First-principles data

- ordered P₂Se₀.₇₅S₀.₂₅ (space group Cm, #8): rVV10 bulk modulus B0 28 GPa
- Bi1 O8 Sb1 Sc2 (space group Cmmm, #65): r²SCAN electron band mass 0.31 m0
- Bi1 I2 P1 Te2 (space group Pm, #6): rVV10 formation energy -0.31 eV atom⁻¹
- CuAlTe2 (space group R3m), +3% uniaxial strain along [1-100]: r²SCAN calculated Eg 0.00 eV [experiment: unstrained CuAlTe2 (I-42d): band gap 2.06 eV]